First-principles data

According to r2SCAN, C1 Hf4 N3 in Pm-3m has a density of states N(E) averaged over approximately EF ± 0.4 eV of 0.272 states/eV per atom. At the PBEsol level, a V(Ag)^{×} center (site 2 of 2) in Ag2 Ge1 Se6 W1 in R3 (30 atoms/cell) shows an avg. 1NN radial relaxation around the defect (+ outward, − inward) of -0.099 Å and a maximum host-atom displacement of 0.150 Å. At the PET-OMat-S (machine-learned potential) level, RuIr2NiSi8 in Pmmm shows a bulk modulus K of 170 GPa. According to PBEsol, the (001) surface plane of alpha-tin (10.0 Å thick hydrogen-passivated film) has a calculated minimum direct energy gap of 0.403 eV. Experiment gives bulk Sn (α, Fd-3m) a band gap of 0.0 eV (300 K). At the PBE+U level, a film with its surfaces parallel to the (100) planes of VO2 (vanadium dioxide) (~9 Å thick) shows an E_vac − EF of 6.07 eV. At the PBE+D3(BJ) level, Ga1 In1 N2 in P3m1 (remark: doubtful: it includes the strain energy of another functional's geometry) shows a formation energy from the elements of -0.31 eV/atom. According to vdW-DF2, a V(Cu)^{×} center in Al1 Cu1 Ti2 in Cmmm (32-site supercell, all Δμ = 0 relative to the elemental phases) (remark: doubtful: it includes the strain energy of another functional's geometry) has a formation energy of 1.71 eV. According to MACE-MPA-0 (machine-learned potential), the (001) surface plane of anhydrite-type NaO4Cl (slab thickness = 10.7 Å) has a specific surface energy of 0.16 J/m2. According to PBE, the (11-20) surface plane of Nb1 P2 Ta1 in P-6m2 (slab thickness = 10.0 Å) has an E_vac − EF of 4.06 eV. According to PBEsol, a N(O) center (next to 1 Cd and 3 Mg) in Cd1 Mg1 O3 Zn1 in P1 (substitution level 1/12) has a cell parameter a of 3.374 Å, a lattice parameter b of 5.362 Å, a cell length c of 8.990 Å, an average distance from the impurity site to the 4 nearest atoms of 2.111 Å and a change in average atomic volume of 0.562 %. According to PBE, the (0001) surface of Zr3N2 in R-3c (7.9 Å film) has a specific surface energy of 2.34 J/m2. At the PBE level, a V(O)^{×} center (site 4 of 6) in Al1 Ga3 O6 in Cm (30-site supercell, all Δμ = 0 relative to the elemental phases) shows a formation energy of 4.71 eV. According to PBE, a film with its surfaces parallel to the (10-10) planes of Al3 Cu2 Ni1 (t_film ≈ 7 Å, surface ∥ parent {211}_cubic) has a calculated band gap Eg of 0.00 eV. At the PET-OMat-S (machine-learned potential) level, Al3 As1 Sb2 in Imm2 shows a lowest optical phonon frequency at Γ (imaginary shown as negative) of 65.54 cm⁻¹. According to PET-OMat-S (machine-learned potential), the (11-20) surface plane of Co1 Cu1 Si4 in R-3m (slab thickness = 7.7 Å) has a specific surface energy of 1.11 J/m2. At the LDA level, Sb substituting for Te in PtSeTe in P3m1 (1 in 9) shows a density of states N(E) averaged over approximately EF ± 0.4 eV of 0.312 states/eV per atom. At the PBEsol level, the (100) surface plane of SiO2 (silica) in Pna21 (slab thickness = 10.2 Å) shows an average nearest-neighbor distance of 1.583 Å, a slab thickness between the outermost nuclei of 9.073 Å and a separation of the closest pair of atoms of 1.532 Å. At the r2SCAN level, the (110) surface plane of L10 FeNi in P4/mmm (slab thickness = 3.5 Å) shows a density of states N(E) averaged over approximately EF ± 0.2 eV of 0.896 states/eV per atom, a spin polarization P close to the Fermi level of -66.15 % and a maximum local spin moment of 3.110 μB. According to PBEsol, Pd1 Pt1 Se4 in P21/c has a cell parameter a of 5.731 Å, a lattice parameter b of 5.863 Å and a cell length c of 7.808 Å. At the PBE level, the (11-20) surface plane of C1 Ge1 Si6 in P3m1 (slab thickness = 7.4 Å) shows an IP of 4.96 eV. According to PBE, fluorite-type cobalt disilicide in Fm-3m has an atomic volume of 12.8 Å³ per atom. In the lab, CoSi2 (Fm-3m) shows a volume of 12.87 Å³/atom (diffraction). According to PBE, Ge1 Ni2 Si1 in Pmc21 has a density of states N(E) averaged over approximately EF ± 0.2 eV of 0.259 states/eV per atom. At the WC level, the (010) surface plane of Hf1 Si2 Zr1 in P21/m (slab thickness = 7.6 Å) (remark: doubtful) shows a density of states N(E) averaged over approximately EF ± 0.2 eV of 0.430 states/eV per atom. According to GLLB-SC, a 2D sheet of Mo1 Se4 W1 in Pmma (2-layer stack) has a hole effective mass (harmonic mean over directions) of 1.268 m₀.